Calculations on Co2B [Immm] (no spin) with r²SCAN yield a mass density of 7.81 g/cc, an E_coh of 5.11 eV/atom and a total DOS at the Fermi energy of 1.315 per eV per atom. Experimentally, Co2B (I4/mcm) has a density of 8100 kg/m³, or 8.1 g/cm³.
With r²SCAN, harmonic, we obtain for GeO2 [C2/m] a lowest Γ-point optical phonon frequency (r2SCAN, negative if imaginary) of 105 cm-1, a r2SCAN wavenumber of the highest optical mode at Γ excluding the non-analytical term of 833 cm-1, a lowest wavenumber of the cell-doubling phonons calculated with r2SCAN (negative if imaginary) of 31 cm-1, a wavenumber of the largest imaginary mode at the r²SCAN level (written as negative, 0 if absent) of 0 cm-1, a r²SCAN maximum phonon frequency ω_max of 834 cm-1 and a mean phonon wavenumber at the r²SCAN level of 448 cm-1. When GeO2 (rutile-type, P42/mnm) is measured, the highest zone-centre phonon is 873 cm⁻¹ (300 K, micro-Raman spectroscopy).
Calculations on CuP2O6 [C2/c] with r²SCAN yield a maximal altermagnetic spin-splitting energy of 0.14 eV, a mean altermagnetic band splitting of 0.023 eV and an energy of the lowest non-altermagnetic order relative to the lowest altermagnetic order of 0.0 meV per magnetic atom.
With PBEsol, we obtain for MgNi2Pd9Te2 [P4/mmm] a B_0 of 152 GPa.
With r²SCAN, we obtain for NbRuSn [F-43m] a net magnetization of 0.0 Bohr magnetons per atom.
With r²SCAN, we obtain for the (001) surface of CdCr2S3 [Cc] a surface energy per unit area of 0.6 J m-2.
With DD-RSH-CAM with spin-orbit coupling, we obtain for Sb2Si3S6 [I-43m] a computed bandgap difference (lowest direct − fundamental, DD-RSH-CAM) of 0.19 eV.
With r²SCANh, we obtain for Li2GeO3 [Cmc2_1] a computed band gap of 5.5 eV. Experimentally, it has an optical gap of 6.0 eV.